DFT results

| crystal | space group | system | functional | average volume per atom [Å³/atom] | observed |
|---|---|---|---|---|---|
| FeSi-type CoSi | - | biaxially strained by -2% in the (001) plane | PW91 | 11 | - |
| HfMg | R-3m | - | r²SCAN+SOC | 22 | - |
| AlCuCo | F-43m | - | LAK | 14 | - |
| CuAu-ordered InGaP2 | P-4m2 | - | PET-MAD-S 1.6+D3(BJ) (machine-learned potential) | 23 | - |
| HfTiCrN3 | P3m1 | - | GGA-PBEsol | 10 | - |
| Mn2Se3 | R-3 | - | PET-OMat-S (machine-learned potential) | 21 | - |
| MnCs2Se2 | Ibam | - | GGA-PBEsol | 35 | volume = 36.33 Å³/atom (diffraction) |
| Zn5MgS6 | Cm | - | PET-MAD-S 1.6+D3(BJ) (machine-learned potential) | 20 | - |
| rhombohedral TaBiBa2O6 | - | biaxially strained by -1% in the (0001) plane | GGA-PBE | 16 | - |
| Sn2NiAg5 | Pmm2 | - | RPBE | 19 | - |
| NbInO4 | P2_1/c | - | SevenNet-0 (machine-learned potential) | 12 | NbInO4 (P2/c): volume = 11.96 Å³/atom (diffraction) |
| SnCdO3 | R32 | uniaxially strained by +1.5% along [1-100] | GGA-PBEsol | 13 | - |
| Si7C3Ge4 | R3m | biaxially strained by -3% in the (0001) plane | PET-OMat-S (machine-learned potential) | 16 | - |
| VMnC2 | P-6m2 | uniaxially strained by -2% along [0001] | GGA-PBEsol | 8 | - |
| HgMg2O3 | P-3m1 | - | GGA-PBEsol | 11 | - |
| β-Si3N4 | P63/m | +1% biaxial strain in the (10-10) plane | GGA-PBE | 11 | unstrained Si3N4 (P63/m): volume = 10.39 Å³/atom (200 K, diffraction) |
| ZnAg | P4/mmm | - | PET-MAD-S 1.6 (machine-learned potential) | 16 | ZnAg (Pm-3m): volume = 15.72 Å³/atom (diffraction) |
| BiCuLuI | P3m1 | - | PET-OMat-S+D3(BJ) (machine-learned potential) | 29 | - |
| Ni3CoSi2 | P2_1/m | biaxially strained by +2.4% in the (001) plane | LDA | 11 | - |
| PtZrSi | F-43m | - | PET-OMat-S+D3(BJ) (machine-learned potential) | 19 | PtZrSi (Pnma): volume = 16.17 Å³/atom (295 K, diffraction) |
| Mo2WHfN4 | P2/m | biaxially strained by +1.5% in the (100) plane | GGA-PBE | 11 | - |
| BaNCTeCl | P2_1/m | biaxially strained by +1.2% in the (100) plane | PET-OMat-S (machine-learned potential) | 29 | - |
| erniggliite (Tl2As2SnS6) | - | uniaxially strained by +0.5% along [0001] | GGA-PBE | 27 | unstrained Tl2As2SnS6 (P-3): volume = 25.17 Å³/atom (diffraction) |
| ordered Cd0.75Zn0.25S | P-43m | at p = 6 GPa | r²SCAN | 22 | - |
| SnCdCu2O4 | P-3m1 | - | SevenNet-l3i5 (machine-learned potential) | 15 | - |
| FeZrSi | Pnma | - | GGA-PBE | 15 | - |
| Hg3MgS2Se2 | Amm2 | - | LDA | 25 | - |
| ordered Ga0.5Al0.5N | P3m1 | - | GGA-PBEsol | 11 | - |
| MgCaS2 | Imma | - | PET-MAD-S 1.6 (machine-learned potential) | 20 | - |
| In2BP2As | P3m1 | - | r²SCAN | 22 | - |
| NbZrSr2O6 | P4/mmm | initial symmetry P4mm | AM05 | 14 | - |
| Hf3Ni2Si3 | Cmcm | - | GGA-PBE | 15 | volume = 15.35 Å³/atom (diffraction) |